Computed values

Mg2CdPd3Zn2 (No. 71) was studied in GGA-PBEsol, where its atomic volume equals 15.3 A^3/atom. ordered CoGa0.5Al0.5 (No. 123) was studied in GGA-PBEsol (remark: without LO-TO splitting), where its ω_max(Γ) equals 369 cm⁻¹. In2O3 (indium oxide) (No. 62) was studied in vdW-DF2, where its atomic volume equals 13.8 A^3/atom. Experimentally, In2O3 (R-3c) has a volume of 12.61 Å³/atom (diffraction). CsRbS (No. 131) was studied in GGA-PBEsol, where its C13 equals 10.10 GPa, its C33 equals 29.29 GPa, its C44 equals 4.74 GPa, its Poisson's ratio (Hill) equals 0.327, its vL (polycrystal) equals 2.711 km s⁻¹ and its transverse elastic wave velocity in the polycrystal equals 1.376 km s⁻¹. ordered Mg0.4Cd0.6Te (No. 160) (ε_biax = -3% in the (10-10) plane, all other strains zero) was studied in GGA-PBEsol, where its computed energy gap equals 1.22 eV. In the lab, Mg0.4Cd0.6Te (alloy, F-43m) shows a band gap of 2.35 eV (film, 5 K). Within PBEsol+DMFT, ordered Hf0.75Ti0.25N (No. 25) is found to have a largest long-lived d-shell local moment in the paramagnetic state of 0.073 μB, a maximum instantaneous local moment of a d shell of 1.415 μB and a quasiparticle mass renormalisation of 1.060. Ta3TiMo2 (No. 123) was studied in r²SCAN, where its formation energy equals -0.11 eV per atom. MgH2CdO2Cl2 (P3m1) was studied in r²SCAN, where its static dielectric constant ε0 equals 7.2. L12 HfPt3 was studied in GGA-PBEsol (remark: without LO-TO splitting), where its ω_max(Γ) equals 169 cm⁻¹. Within LDA, ordered Na1.75Li0.25O (No. 44) (remark: doubtful: it includes the strain energy of another functional's geometry) is found to have a Li2O–Na2O mixing energy (P42/mnm endmembers as reference) of 21.41 meV/atom. InGa4P3As2 (R3m) was studied in HSE, where its computed energy gap equals 1.60 eV. TiNbGe4 (No. 22) was studied in HISS, where its lowest Γ-point phonon frequency excluding acoustic modes (imaginary reported as negative) equals 105.6 cm⁻¹. La3YPSbBi2 (No. 6) was studied in optB88-vdW (remark: doubtful: it includes the strain energy of another functional's geometry), where its formation energy equals -1.24 eV per atom. CdHgZn2S4 (R3m) was studied in GGA-PBEsol, where its atomic volume equals 22.0 A^3/atom. rhombohedral sulfur (at 1 GPa) was studied in HISS, where its computed minimum direct energy gap equals 3.757 eV. Within PET-MAD-S 1.6 (machine-learned potential), rutile-type zirconia is found to have an atomic volume of 12.9 A^3/atom. In experiments on ZrO2 (P21/c), the volume is 11.74 Å³/atom (diffraction). Within optB88-vdW, Cs2KAc3Te6 (No. 12) is found to have a formation energy of -1.57 eV per atom. Y2Ga (I4/mmm) was studied in HSE, where its computed energy gap equals 0.00 eV. Within HSE, defect chalcopyrite zinc thiogallate is found to have a computed minimum direct energy gap of 3.589 eV. MoCo (P4/mmm) (+1% biaxial strain in the (001) plane) was studied in LDA, where its average DOS within approximately ±0.2 eV of the Fermi level equals 0.674 states/eV per atom, its average Fermi velocity equals 5.020 10⁵ m/s, its E_strain equals 3.881 meV/atom and its mean in-plane normal stress in the tension-positive convention equals 5.041 GPa. Ge2STeSe2 (No. 8) was studied in HSE06+D3(BJ) (remark: without LO-TO splitting), where its ω_max(Γ) equals 408 cm⁻¹. Within GGA-PBEsol, HfTaGaC (P-3m1) is found to have an average DOS within approximately ±0.2 eV of the Fermi level of 0.279 states/eV per atom, a Hill-averaged shear modulus GH of 119.8 GPa, a modulus of elasticity (Hill average) of 293.0 GPa, a C11 of 336.8 GPa, a C12 of 91.48 GPa and a C13 of 109.0 GPa. Ba4FeCoO6 (C2/m) was studied in r2SCAN+rVV10, where its magnetization M equals 0.42 μ_B/atom. Within r2SCAN+D3(BJ), SiTe (silicon monotelluride) (No. 36) (ε_biax = -3% in the (010) plane, all other strains zero) is found to have a lowest Γ-point phonon frequency excluding acoustic modes (imaginary reported as negative) of 59.98 cm⁻¹.